Calculated properties

GW (G0W0@PBE) run on zinc-blende InP [F-43m] finished: calculated minimum direct energy gap = 1.183 eV [measured: band gap 1.34 eV (zinc blende, 300 K)]
LDA run on α-quartz SiO2, under an applied pressure of 1.5 GPa (remark: without LO-TO splitting) finished: ω_max(Γ) = 1139 1/cm [measured: SiO2 (P3221) at ambient pressure: highest zone-centre phonon 1157 cm⁻¹ (1.5 K, infrared reflectivity fit)]
rev-vdW-DF2 run on MoWSeTe3 [P3m1, #156], biaxially strained by -1% in the (0001) plane finished: lattice parameter a = 3.442 Å, lattice constant c = 13.88 Å, ρ_calc = 8.648 g/cm³, mean NN distance = 2.669 Å, shortest center-to-vertex distance in the Se coordination polyhedron = 2.561 Å, longest Se–X distance (X = first-shell neighbor) = 2.561 Å
HSE06@PBE run on NbSbO5 [Cc, #9], biaxially strained by -0.8% in the (001) plane finished: calculated minimum direct energy gap = 3.843 eV